According to PBE+D3(BJ), SbNbS4 (P-6m2) (+1% biaxial strain in the (0001) plane) has a cell length a of 3.453 Å, a lattice parameter c of 11.90 Å, a volumetric mass density of 4.635 g/cm³, a mean nearest-neighbour distance of 2.570 Å, a min. Nb–1NN distance of 2.504 Å and a first-shell Nb bond distance (max.) of 2.504 Å.

According to PBE+U, CsV3F10 (Pmma) has a cell length a of 7.955 Å, a unit-cell edge length b of 7.402 Å and a lattice parameter c of 6.734 Å.

According to DFT (r2SCAN), TiNbRu4Al2 (R-3m) ((0001)-plane biaxial strain: -0.5%) has a cell length a of 4.294 Å, a lattice parameter c of 21.24 Å, a volumetric mass density of 8.798 g/cm³, a mean nearest-neighbour distance of 2.625 Å, a min. Nb–1NN distance of 2.635 Å and a first-shell Nb bond distance (max.) of 2.656 Å.

According to PBE+D3(BJ), SbSI (Pnma) (ε_[001] = +0.75%, uniaxial) has a cell length a of 8.422 Å, a unit-cell edge length b of 4.050 Å, a lattice parameter c of 10.18 Å, a volumetric mass density of 5.373 g/cm³, a mean nearest-neighbour distance of 2.712 Å and a min. Sb–1NN distance of 2.508 Å. In the lab, SbSI (Pnma) shows a = 8.52, b = 4.1, c = 10.13 Å (diffraction, on the paper's own axes). In the lab, unstrained SbSI (Pnma) shows a density of 5.33 g/cm³ (308 K, X-ray).

According to DFT (r2SCAN), Ti2Ni2GeSi (P2_1/m) ((010)-plane biaxial strain: +0.5%) has a cell length a of 6.215 Å, a unit-cell edge length b of 3.663 Å, a lattice parameter c of 7.078 Å, a volumetric mass density of 6.469 g/cm³, a mean nearest-neighbour distance of 2.409 Å and a min. Ni–1NN distance of 2.285 Å.

According to PBE+U, Ba2MoCrO6 (I4/mmm) has a cell length a of 5.783 Å and a lattice parameter c of 7.984 Å.

At the DFT (PBEsol) level, AgLaNCl (R3m) shows a cell length a of 3.829 Å, a lattice parameter c of 18.67 Å, a volumetric mass density of 6.224 g/cm³, a mean nearest-neighbour distance of 2.583 Å, a min. Cl–1NN distance of 3.008 Å and a first-shell Cl bond distance (max.) of 3.019 Å.

At the DFT (PBEsol) level, TaNb2CN2 (Immm) (+1% uniaxial strain along [010]) shows a cell length a of 3.113 Å, a unit-cell edge length b of 4.442 Å, a lattice parameter c of 9.337 Å, a volumetric mass density of 10.46 g/cm³, a mean nearest-neighbour distance of 2.177 Å and a min. C–1NN distance of 2.165 Å.

At the DFT (PBE) level, HfZrO4 (Pc) ((010)-plane biaxial strain: +0.75%) shows a cell length a of 5.114 Å, a unit-cell edge length b of 5.268 Å, a lattice parameter c of 5.143 Å, a volumetric mass density of 8.000 g/cm³, a mean nearest-neighbour distance of 2.078 Å and a min. Zr–1NN distance of 2.058 Å.

According to DFT (PBEsol), CaIn2Si2 (P4mm) has a cell length a of 4.349 Å, a lattice parameter c of 7.154 Å, a volumetric mass density of 3.999 g/cm³, a mean nearest-neighbour distance of 2.775 Å, a min. Si–1NN distance of 2.686 Å and a first-shell Si bond distance (max.) of 3.168 Å.

At the DFT (PBEsol) level, Cd4SSeTe2 (Pm) (at 2 gigapascals) shows a cell length a of 7.115 Å, a unit-cell edge length b of 4.341 Å, a lattice parameter c of 7.505 Å, a volumetric mass density of 5.844 g/cm³, a mean nearest-neighbour distance of 2.592 Å and a min. S–1NN distance of 2.491 Å.

At the DFT (PBE) level, GaAlO3 (Cm) (at 10 gigapascals) shows a cell length a of 11.92 Å, a unit-cell edge length b of 2.964 Å, a lattice parameter c of 5.697 Å, a volumetric mass density of 4.916 g/cm³, a mean nearest-neighbour distance of 1.818 Å and a min. Ga–1NN distance of 1.818 Å.